First-principles data

Ruddlesden–Popper Ag$_2$La$_2$Ti$_3$O$_{10}$ by PBE → mean atomic volume 12.8 Å³/atom; vs experimental value: volume 12.43 Å³/atom (diffraction)
ScThTe$_2$ (P6$_3$/mmc) by r²SCAN → mean atomic volume 28.8 Å³/atom
TlInSnS$_4$ (Pmma) by r²SCAN → mean atomic volume 27.1 Å³/atom
Pt$_2$ZrGa (P6$_3$/mmc) by PBE → mean atomic volume 17.6 Å³/atom
TiNb$_2$O$_6$ (P4$_2$/mnm) by r²SCAN → mean atomic volume 11.3 Å³/atom
CsCoMnO$_4$ (I$\bar{4}$) by PBE → mean atomic volume 19.1 Å³/atom
ZrCu$_4$Al (F$\bar{4}$3m) by r²SCAN → mean atomic volume 13.8 Å³/atom
RuOCl$_2$ (Immm) by r²SCAN+rVV10 → mean atomic volume 18.2 Å³/atom